Computed values

Within HSE06+D3, a sheet of Hf2SnSe6 (P-31m) (1 layer) is found to have a calculated electronic band gap of 0.9 eV.
As measured, bulk Ni3Sn (P63/mmc) has a band gap of 0 eV (a metal, no gap). the (001) Ni3Sn surface (Pmmn) (film 13.5 angstroms in thickness) was studied in PBEsol, where its calculated electronic band gap equals 0.0 eV.
Within HSE06, the (001) HfPd8Al2 surface (Immm) (film 12.2 angstroms in thickness) is found to have a calculated electronic band gap of 0.0 eV.
Within GAM, the (001) Ni2PtF8 surface (C2/m) (film 12.5 angstroms in thickness) (remark: not the ground state) is found to have a calculated electronic band gap of 0.3 eV.
the (11-20) CoOsF6 surface (R-3) (film 7.8 angstroms in thickness) was studied in HSE06, where its calculated electronic band gap equals 2.0 eV.
the (11-20) La4In3 surface (R-3) (film 14.6 angstroms in thickness) was studied in PBEsol, where its calculated electronic band gap equals 0.0 eV.
Within HSE06, the (001) KGeTe3 surface (P-1) (film 19.6 angstroms in thickness) is found to have a calculated electronic band gap of 0.3 eV.
Within HSE06, the (110) Mg3TiNi4 surface (P4/mmm) (film 6.3 angstroms in thickness) is found to have a calculated electronic band gap of 0.0 eV.